{"compound": "monoclinic Ca1 Mg1 Mo2 O8", "space_group": "P2", "method": "PBEsol", "remark": "doubtful", "me* [m₀]": 4.53}
{"compound": "tetragonal Er1 Ga4 V2", "space_group": "I4/mmm", "system": "(100) surface plane, 9.8 Å thick", "method": "PBEsol", "surface energy σ [J/m2]": 1.80}
{"compound": "Mo2VSnS8", "space_group": "Imm2", "method": "HSEsol", "DOS within ~0.4 eV of EF [states/eV per atom]": 0.136, "spin polarization around the Fermi energy [%]": 36.40, "largest local magnetic moment (spin contribution) [μB]": 1.265}
{"compound": "RhCo3", "space_group": "Pm-3m", "system": "(311) surface, 4.3 Å film", "method": "PBEsol", "mean nearest-neighbour (NN) spacing [Å]": 2.358, "film thickness t from the outermost nuclear positions [Å]": 3.132, "shortest interatomic distance [Å]": 2.320}
{"compound": "Nb4Co5NiAl2", "space_group": "Amm2", "method": "PBEsol", "atomic volume [A^3/atom]": 12.9}
{"compound": "Chevrel-phase KMo6S8", "system": "C substituting for S (3-fold site), substitution level 1/16", "method": "PBEsol", "DOS within ~0.4 eV of EF [states/eV per atom]": 0.586}
{"compound": "tetragonal Nb2 Ta5", "space_group": "I4/mmm", "system": "(101) surface plane, 9.7 Å thick", "method": "r2SCAN", "mean nearest-neighbour (NN) spacing [Å]": 2.762, "film thickness t from the outermost nuclear positions [Å]": 8.889, "shortest interatomic distance [Å]": 2.704}
{"compound": "double perovskite La2ZnPtO6", "method": "HSE06", "cell parameter a [Å]": 5.565, "lattice parameter b [Å]": 5.725, "lattice constant c [Å]": 9.670, "lab value": "a = 5.594, b = 5.688 Å (X-ray powder Rietveld, on the paper's own axes)"}